CrTaS4 [Cmmm], -1.5% uniaxial strain along [010] by PBE -> calculated band-gap energy 0.00 eV
As3Ga5P2 [Imm2, no. 44], -1% uniaxial strain along [010] by PBEsol -> calculated band-gap energy 0.95 eV; vs experiment: unstrained GaAs0.6P0.4 (alloy, F-43m): band gap 1.91 eV (300 K)
BiLiO6Ti2 [R3, no. 146], -2% biaxial strain in the (0001) plane by HSE06 -> calculated band-gap energy 3.89 eV
CdP2S6Zn, atomically thin sheet, -1% biaxial strain in its plane by PBE -> calculated band-gap energy 2.15 eV